Calculated properties

We ran HSE06+D3(BJ) on Sn3SSe5 in P3m1, #156 (under 2 GPa pressure) and found that its theoretical energy band gap is 1.22 eV. When Sn3SSe5 (alloy, P-3m1) at ambient pressure is measured, the optical gap is 1.41 eV (300 K, piezoreflectance).
We ran HSE06 hybrid DFT on rubidium tetrachloropalladate in P4/mmm, #123 and found that its theoretical energy band gap is 3.32 eV.
When MgPbPAs in I2_12_12_1, #24 is calculated with WC (remark: doubtful: the gap is so narrow that the bands may be crossed or inverted), the theoretical energy band gap is 0.14 eV.
We ran TASK on wolframite-type gallium tantalate (under uniaxial strain of +0.5% in the [100] direction) and found that its theoretical energy band gap is 4.76 eV. Measurements on unstrained GaTaO4 (P2/c) find a band gap of 4.61 eV (powder, diffuse reflectance).
When Zr5Ru3 in P4/mmm is calculated with WC, the theoretical energy band gap is 0.00 eV.
When SrCaO2 in R-3m is calculated with HSE06 hybrid DFT, the theoretical energy band gap is 4.94 eV.
When Ag2HgSnSTe3 in Cm, #8 (under 2 GPa pressure) is calculated with DFT (PBEsol), the theoretical energy band gap is 0.00 eV.
When Al2BP2As in I-4m2, #119 (under uniaxial strain of -1% in the [100] direction) is calculated with M08-SO, the theoretical energy band gap is 3.60 eV.
We ran B3PW91 on Na2ScInBr6 in R3, #146 and found that its theoretical energy band gap is 3.70 eV.
We ran HSE06 hybrid DFT on Au2CdHfSe2Te2 in Fmm2, #42 (constrained to the Ag2CdHfSe2Te2 lattice) and found that its theoretical energy band gap is 1.02 eV.
We ran SOGGA on zinc-blende BeSe in F-43m and found that its theoretical energy band gap is 2.35 eV. Experiment gives BeSe (F-43m) a band gap of 4.3 eV (adamantine, 300 K).
We ran HSE06 hybrid DFT on MgZn4SeTe4 in Imm2, #44 and found that its theoretical energy band gap is 2.26 eV.
When Mg2RuSn in P6_3/mmc, #194 (constrained to the Mg2RuGa lattice) is calculated with r2SCAN meta-GGA, the theoretical energy band gap is 0.00 eV.
We ran HSE06 hybrid DFT on Ca2InSbO6 in C2/m (+0.8% biaxial strain in the (100) plane) and found that its theoretical energy band gap is 3.80 eV. Experiment gives unstrained Ca2InSbO6 (P21/c) a band gap of 4.5 eV (powder, diffuse reflectance).
We ran GW (G0W0 from HSE06) on K2SrMgP2 in P-4m2, #115 and found that its theoretical energy band gap is 2.14 eV.
When ordered AlP0.75Sb0.25 in I-42m, #121 (constrained to the Ga4P3Sb lattice) is calculated with M06-SX, the theoretical energy band gap is 1.67 eV.